crystal, symmetry, system, theory, remark, result, measured
Ba2 Cu1, I4/mmm, -, MACE-MPA-0 (machine-learned potential), -, V/N 41.4 Å^3/atom, -
chalcopyrite copper aluminum diselenide, I-42d, +2% biaxial strain parallel to (100), PBEsol, without LO-TO splitting, highest optical phonon frequency at Γ 356 cm-1, -
Ir1 Na1 O6 Rb2, Fm-3m, -, vdW-DF-cx, -, ΔHf -1.29 eV per atom, -
Ti6AlSb2, P-62m, -, r2SCAN, -, V/N 18.3 Å^3/atom, -
1:2 ordered perovskite barium calcium tantalate, -, -, HSE06, -, theoretical band gap 4.89 eV, -
CsBaF3, R3c, -, r2SCAN+SOC, -, ΔHf -3.59 eV per atom, -
Ag2 Ge1 P1 Sr1, I4mm, -, r2SCAN, -, calculated density 6.496 g/cc; mean distance to the closest neighbouring atom 2.647 angstrom; lattice parameter along the a axis 4.377 angstrom; unit-cell edge length c 10.86 angstrom; average Ag-site bond length (4 nearest neighbors) 2.677 angstrom, -
Hf1 Mg1 Pt1 Zn1, F-43m, +1.5% biaxial strain parallel to (001), LDA, -, V/N 16.2 Å^3/atom, -
Ca2 Se5 Zn3, R3m, -, LDA, -, me* 0.15 m0, -
CoNiSi2, Pmc21, -, r2SCAN, -, ΔHf -0.46 eV per atom, -
Au2 Ca1 In1, P4/mmm, -, r2SCAN, -, ΔHf -0.57 eV per atom, -
MgCa2F6, P-31m, -3% uniaxial strain along [0001], PBEsol, -, "strain energy per atom 1.904 meV per atom; σ (uniaxial, tension positive) -1.504 GPa", -
H4 Se1 Y2, R-3m, constrained to the Y2SH4 lattice, r2SCAN, without LO-TO splitting, highest optical phonon frequency at Γ 1267 cm-1, -
PtCuAl, P-3m1, -, EAM (force field), -, V/N 13.5 Å^3/atom, -
Au1 K1 Se2, P4/mbm, -, r2SCAN+D3(BJ), doubtful: it includes the strain energy of another functional's geometry, ΔHf -0.68 eV per atom, -
Lu1 O4 W1, P2/c, +0.8% biaxial strain parallel to (010), PBEsol, without LO-TO splitting, highest optical phonon frequency at Γ 815 cm-1, -
ordered TaSi0.5Ge0.5, P2/m, -, HSE06, -, S-wave velocity of the polycrystalline material 2.825 km/s; Debye characteristic temperature from elastic data 371.0 K, -
6H-silicon carbide, -, under 5 GPa pressure, r2SCAN, -, lattice parameter along the a axis 3.056 angstrom; unit-cell edge length c 15.00 angstrom; calculated density 3.293 g/cc; mean distance to the closest neighbouring atom 1.871 angstrom; minimum distance from Si to its nearest neighbors 1.870 angstrom; largest Si–ligand distance in the first coordination shell 1.880 angstrom, "SiC (6H, P63mc) at ambient pressure: density 3.22 g/cm³ (ceramic, hot pressed, 92% 6H with minor other polytypes, minimal porosity); SiC (wurtzite, 6-layer polytype, P63mc) at ambient pressure: a = 3.08 Å (listed c/a implies six-layer (6H) cell)"
B2 MnRh, -, -, LAK, not the ground state, net magnetic moment μ 0.00 μB per atom, -
Cu1 Hg2 Sc1 Te4, Cm, -, PBEsol, -, lowest Γ-point phonon frequency excluding acoustic modes (imaginary reported as negative) 13.61 cm-1, -
AlB2-type scandium diboride, P6/mmm, -, PBEsol, -, V/N 9.8 Å^3/atom, volume 10.08 Å³/atom (diffraction)
Li1 Pb1 Rh1 Zr1, F-43m, -, HSE06, -, theoretical smallest direct gap 2.223 eV, -
HgZn3Te4, Pmm2, -, PBEsol, -, hole effective mass (harmonic mean over directions) 0.128 m0; Voigt–Reuss–Hill shear modulus 21.05 GPa; Young's modulus E in the Hill approximation 55.09 GPa; Poisson's ratio (Hill) 0.309; vL (polycrystal) 3.446 km/s; S-wave velocity of the polycrystalline material 1.813 km/s, -
Ba2LaS3, P-3m1, -, HSE06, -, V/N 29.7 Å^3/atom, -